crystal	space group	system	method	result	experiment
AgCuAl2Te4	I-4	-	r²SCAN+rVV10	theoretical density 5.34 g/cm³; E_hull (compound itself excluded from the hull) 6 meV per atom; cohesive energy 3.48 eV atom⁻¹	-
Zr4NbC4	I4/m	(310) surface	DFT (PBEsol)	surface energy 1.99 J/m²	-
GdNiGa5	P4/mmm	-	r2SCAN meta-GGA	theoretical density 7.72 g/cm³; E_hull (compound itself excluded from the hull) 36 meV per atom; cohesive energy 3.74 eV atom⁻¹; electronic DOS g(E_F) 0.39 per eV per atom	-
Cu3Cd2O5	Cmmm	-	r2SCAN meta-GGA	magnetization M 0.00 μB per atom	-
NaCu6O8	Fm-3m	(111) surface	r2SCAN meta-GGA	surface energy 0.72 J/m²	-
ZrGe3	Cmcm	-	r2SCAN meta-GGA	mean E_vac for a set of vacancies 0.37 eV	-
chalcostibite CuSbS2	Pnma	(015) surface	r2SCAN meta-GGA	surface energy 0.28 J/m²	-
Zr2Ni12P7	P-6	(12-31) surface, slab: large	BEEF-vdW, on RPBE's structures	energy of adsorption E_ad of fluorine at the BEEF-vdW level -1.766 eV	-
CsBa3Ga5Se10Cl2	P1	-	r²SCAN+rVV10	theoretical density 4.90 g/cm³; E_hull (compound itself excluded from the hull) 1 meV per atom; cohesive energy 3.98 eV atom⁻¹	-
Cd3ZnTe4	I-42m	interstitial Na	the study of a defect (r²SCAN, against HSE06's band edges)	formation energy of the defect with the Fermi level at mid-gap, under growth conditions that favour it 0.27 eV; formation energy of the interstitial with the Fermi level at midgap, referenced to the pure element -0.89 eV	-
Y5Al2Sn	I4/mcm	-	r²SCAN+rVV10	theoretical density 4.71 g/cm³; E_hull (compound itself excluded from the hull) -1 meV per atom; cohesive energy 4.63 eV atom⁻¹; electronic DOS g(E_F) 0.62 per eV per atom	-
ottemannite Sn2S3	Pnma	-	evGW0	calculated E_gap 1.56 eV	band gap = 1.1 eV (single crystal, 300 K, indirect, XPS and IPES)
Ga2Te3	Cc	-	derived from HSE06, and from the study of doping limits (r²SCAN+rVV10, against HSE06's band edges)	width of the Fermi-level window between the doping limits 1.39 eV	-
SrMgCu10	Pmmm	H(i) defect	r2SCAN meta-GGA	interstitial hydrogen binding energy 0.13 eV; volume occupied by a single inserted H atom 2.5 Å3; ΔM_tot of the cell on adding one H atom 0.00 μB	-
wolframite-type ScNbO4	P2/c	-	HSE06 hybrid DFT	calculated lowest direct bandgap 5.17 eV	band gap = 4.8 eV (monoclinic wolframite-type, powder, UV-vis diffuse reflectance)
Ta4GaB	P4/nbm	(112) surface	r2SCAN meta-GGA	WF 3.95 eV	-
InTaSe2	P-6m2	-	r2SCAN meta-GGA	theoretical density 8.15 g/cm³; E_hull (compound itself excluded from the hull) 32 meV per atom; cohesive energy 4.57 eV atom⁻¹; electronic DOS g(E_F) 0.49 per eV per atom	-
Mg3MoO6	R3	-	HSE06 hybrid DFT	magnetization M 0.00 μB per atom	-
CaO	-	-	TASK	calculated min. direct gap minus E_g (TASK mGGA) 0.37 eV	-
CoMn2O3	P-3m1	-	r²SCAN+U	E_form -1.72 eV atom⁻¹	-
Sr2(O2)F2	C2/m	H(i) defect	the study of a defect (r²SCAN+rVV10, against HSE06's band edges, with one trapped carrier's self-interaction removed)	formation energy of the defect with the Fermi level at mid-gap, under growth conditions that favour it 0.78 eV	-
NiV2O6	C2/c	-	r²SCAN+U+rVV10	maximum local magnetic moment 1.69 μB; net magnetization 0.20 T; energy of the lowest non-ferromagnetic order relative to the ferromagnetic state 1 meV per magnetic atom	-
LiGe2N3	Cmc21	-	HSE06 hybrid DFT	calculated lowest direct bandgap 4.38 eV	band gap = 4.16 eV
Cu7V6O19	P-1	-	r²SCAN+U	G 34 GPa; modulus of elasticity in tension 95 GPa	-
Ca(NH2)2	P21/c	-	r²SCAN+rVV10	theoretical density 1.82 g/cm³; E_hull (compound itself excluded from the hull) -83 meV per atom; cohesive energy 3.73 eV atom⁻¹	Ca(NH2)2 (anatase type, I41/amd): density = 1.74 g/cm³ (pycnometry)
RhPb2	I4/mcm	-	r2SCAN meta-GGA	theoretical density 12.93 g/cm³; E_hull (compound itself excluded from the hull) 13 meV per atom; cohesive energy 3.80 eV atom⁻¹; electronic DOS g(E_F) 0.49 per eV per atom	-
Zr5Si4	P41212	-	DFT (PBEsol)	magnetization M 0.00 μB per atom	-
ZnBeGe2N4	I-4	Mn(i) defect	r2SCAN meta-GGA	volume occupied by a single inserted Mn atom 19.9 Å3; ΔM_tot of the cell on adding one Mn atom 3 μB	-
La7CrTi8Sb8O48	P312	-	r²SCANh	E_form -2.77 eV atom⁻¹	-
LaCuCdAs2	P3m1	-	HSE06 hybrid DFT	calculated E_gap 0.51 eV	-
Rb2Cu2ThSe4	C2/m	neutral V(Cu) defect, Cu-rich growth conditions	r2SCAN meta-GGA	defect formation enthalpy ΔH_f 0.47 eV	-
TaCo4Al3	I4/mmm	(116) surface	r2SCAN meta-GGA	surface energy 2.66 J/m²	-